PET-OMat-S (machine-learned potential) predicts that Pd1 S2 V1 [P$\bar{6}$m2] has a Hill shear modulus of 46.03 GPa, a Young's modulus (Voigt–Reuss–Hill average) of 120.7 GPa, an elastic stiffness c11 of 141.6 GPa, an elastic stiffness c12 of 51.90 GPa, an elastic stiffness c13 of 69.43 GPa and an elastic stiffness c33 of 404.2 GPa. DD-PBE0 gives As1 K1 Li1 Rb1 [P2$_{1}$/m] a theoretical E$_{g}$^dir of 1.760 eV. PBEsol predicts that CdSn2O5 [Cmcm] has an E$_{f}$ of -1.52 eV/atom. r2SCAN gives CdMg3O4 [Cmmm] (remark: doubtful) a m$_{h}$* (harmonic average over directions) of 1.371 mₑ. r2SCAN gives Ni1 Pd3 Si2 [P$\bar{4}$m2] a density ρ of 8.240 g cm⁻³, an average distance from each atom to its closest neighbor of 2.410 Å, an a-axis lattice constant of 3.993 Å, a unit-cell edge length c of 5.488 Å and an avg. NN distance at the Pd site (4 neighbors) of 2.437 Å. PBEsol predicts that B1 Ba1 O3 [P1] (pressurized to 4.5 GPa) has a theoretical E$_{g}$^dir of 3.867 eV. r²SCANh predicts that Al1 N1 [Fm$\bar{3}$m] (pressurized to 15 GPa) has a theoretical E$_{g}$^dir of 8.164 eV. Experiment gives Al1 N1 (F-43m) a smallest direct gap of 5.93 eV (film, spectroscopic ellipsometry). PBEsol gives Ag1 Ba1 S2 Sc1 Se1 [Cmcm] (remark: doubtful) a total (electronic + ionic) dielectric constant of 27.0. HSE06 predicts that Ba3 Ge1 S5 [P$\bar{4}$3m] has a conduction-band effective mass of 0.64 mₑ. r2SCAN gives F6 Sr1 Zn2 [P$\bar{3}$1m] (ε_[1$\bar{1}$00] = -1%, uniaxial) a theoretical band gap E$_{g}$ of 5.37 eV. LDA gives ordered ScAl$_{0.25}$Ga$_{0.75}$ [Cm] (pressurized to 20 GPa) a mean atomic volume of 15.6 Å³ per atom. r²SCAN+D3(BJ) predicts that Bi1 Sb1 Se1 Te2 [P2/m] (ε_[010] = -0.75%, uniaxial) (remark: without LO-TO splitting) has a top zone-centre optical mode of 173 cm^-1.